First-principles data

At the HISS level, Si$_{3}$C (P3m1) (at 5 GPa) shows a density of states within about 0.2 eV of the Fermi level of 0.141 states/eV per atom.
According to r2SCAN, B3PAsSb (Imm2) has a longest distance from P to its first shell of neighbours of 2.030 Å.
At the PET-OMat-S (machine-learned potential) level, GaZnScO$_{4}$ (Imma) (remark: without LO-TO splitting) shows a highest zone-center phonon of 634 cm-1.
According to PBEsol, PbSi$_{3}$O$_{8}$ (P2/m) has a shear modulus (Hill average) of 133.3 GPa, a Young's modulus (Hill average) of 335.9 GPa, a Poisson's ratio (Hill average) of 0.260, a longitudinal speed of sound in a polycrystal of 8.091 km/s and a transverse speed of sound in a polycrystal of 4.608 km/s.
At the r2SCAN+SOC level, LaRhSi (P4/nmm) shows a density of states within about 0.2 eV of the Fermi level of 0.758 states/eV per atom.
At the PBEsol level, Heusler GaMnCo$_{2}$ (-0.8% [110] uniaxial strain) (remark: without LO-TO splitting) shows a highest zone-center phonon of 273 cm-1. When GaMnCo2 (Fm-3m) is measured, the highest zone-centre phonon is 260 cm⁻¹ (film, room-temperature infrared reflectance and transmittance).
At the HSE06 level, TiY$_{2}$LaO (P4/mmm) (fixed LaY$_{2}$ZrO cell) shows a magnetic moment of 0.57 μB/atom.
According to HSE06, GeSi5C5Sn (P3m1) has a volume of 12.5 Å³/atom.
According to r2SCAN, Ba4SiGeO8 (Pmn21) (at 4 GPa) (remark: without LO-TO splitting) has a highest zone-center phonon of 932 cm-1.
At the r2SCAN level, LaAu2Si2 (I4/mmm) shows a volume of 19.6 Å³/atom. In the lab, LaAu2Si2 (I4/mmm) shows a volume of 19.15 Å³/atom (diffraction).
At the PET-OMAD-S (machine-learned potential) level, B$_{5}$N$_{3}$Sb$_{2}$ (Imm2) shows a bulk modulus of 81 GPa.
According to r2SCAN, NiTeO (P4/nmm) has a volume of 17.7 Å³/atom.
According to rSCAN, Sr8Sb3As (Amm2) (remark: doubtful: it includes the strain energy of another functional's geometry) has a formation energy of -1.02 eV/atom.
According to DSH, L-Mg$_{2}$NF (at 5 GPa) has a calculated band gap of 4.91 eV.
According to PET-OMat-S (machine-learned potential), TiGe2 (I4/mmm) (remark: without LO-TO splitting) has a highest zone-center phonon of 209 cm-1.
At the PET-OMat-S (machine-learned potential) level, Ag$_{2}$MgSiSe$_{4}$ (I-4) (remark: without LO-TO splitting) shows a highest zone-center phonon of 380 cm-1.
At the BEEF-vdW level, Sn$_{2}$TiS$_{2}$Se$_{4}$ (C2/m) shows a density of states within about 0.4 eV of the Fermi level of 0.232 states/eV per atom.
At the HISS level, AgLi$_{3}$Cl$_{4}$ (I-42m) shows a calculated band gap of 5.88 eV.
At the MACE-MPA-0 (machine-learned potential) level, CoRhCaP$_{2}$ (I-4m2) (under +1.5% shear between [110] and [001]) shows an energy relative to the unstrained cell of 0.609 meV/atom and a shear stress of 0.875 GPa.
At the PBEsol level, CaCo2Ge2 (I4/mmm) (remark: without LO-TO splitting) shows a highest zone-center phonon of 308 cm-1.
At the HSEsol level, TiW$_{4}$C$_{5}$ (P-6m2) shows a density of states within about 0.2 eV of the Fermi level of 0.208 states/eV per atom, a spin polarisation near the Fermi level of 32.41 % and a largest spin moment on one atom of 0.374 μB.
According to GW (G₀W₀@PBE), CuGaSeTe (Cc) has a calculated smallest direct gap of 0.845 eV. In experiments on CuGaSeTe (I-42d), the band gap is 1.4 eV (film, optical transmittance and reflectance).
According to BLYP, Ta$_{6}$CN$_{2}$ (P-31m) has a density of states within about 0.2 eV of the Fermi level of 0.342 states/eV per atom.
At the PBEsol level, SrMg4InPd2 (Immm) shows a bulk modulus of 49 GPa.
At the PBEsol level, Pd7Te (Fm-3m) shows a density of states within about 0.2 eV of the Fermi level of 1.316 states/eV per atom, a shear modulus (Hill average) of 37.22 GPa, a Young's modulus (Hill average) of 104.6 GPa, an elastic constant C11 of 208.8 GPa, an elastic constant C12 of 172.3 GPa and an elastic constant C44 of 59.77 GPa.
At the SCAN level, MgCo (P4/mmm) shows a volume of 14.2 Å³/atom. In the lab, MgCo (Fd-3m) shows a volume of 15.57 Å³/atom (diffraction).
According to r2SCAN, CuAuCa$_{2}$ (P4/mmm) has a resistivity times mean free path, ρλ (in the basal plane) of 9.186 10⁻¹⁶ Ω m² and a resistivity times mean free path, ρλ (along c) of 9.233 10⁻¹⁶ Ω m².
At the r2SCAN level, barium metal-I (under biaxial strain of -3% in the (001) plane) shows a volume of 63.3 Å³/atom. In the lab, unstrained Ba (Im-3m) shows a volume of 63.44 Å³/atom (300 K, diffraction).
At the r2SCAN-L level, ordered Sc$_{2}$P$_{0.5}$As$_{0.5}$Bi (P2/m) (under +1.8% shear between [010] and [001]) shows a density of states within about 0.2 eV of the Fermi level of 0.238 states/eV per atom.
According to HSE06, niobium gallium carbide MAX phase (under biaxial strain of +1.5% in the (0001) plane) has a volume of 14.5 Å³/atom.
At the PBEsol level, WSrBa$_{2}$O$_{6}$ (C2/m) (remark: without LO-TO splitting) shows a highest zone-center phonon of 797 cm-1.
According to WC, AlSiP (P3m1) (remark: doubtful: it includes the strain energy of another functional's geometry) has a formation energy of -0.35 eV/atom.